Simulation summary

Crystal & Space group & Case & Functional & Volume [Å³/atom] & measured \\
\hline
MgCO$_3$ (magnesium carbonate) & P321, no. 150 & +1% uniaxial deformation along [0001] & DFT (r2SCAN) & 9.4 & unstrained MgCO3 (R-3c): volume 9.30 Å³/atom (diffraction) \\
AgInTe2 & I-42m & - & DFT (PBEsol) & 32.9 & AgInTe2 (I-42d): volume 33.02 Å³/atom (diffraction) \\
ordered In$_{0.25}$Ga$_{0.75}$As & Amm2, no. 38 & - & WC & 25.6 & - \\
Ag$_2$Al & P$\bar{6}$2m, no. 189 & - & EAM (force field) & 17.2 & - \\
Pt2CuZn & Fm-3m & - & BEEF-vdW & 14.4 & - \\
Cs$_2$SeBr$_6$ (cesium hexabromoselenate(IV)) & Fm$\bar{3}$m, no. 225 & - & DFT (r2SCAN) & 35.7 & - \\
CsRbNaAlH$_6$ & F$\bar{4}$3m, no. 216 & (001)-plane biaxial strain: -0.5% & SCAN & 14.8 & - \\
wurtzite InP & P63mc & -1.6% biaxial strain in the (11-20) plane & WC & 24.8 & unstrained InP (F-43m): volume 25.41 Å³/atom (diffraction) \\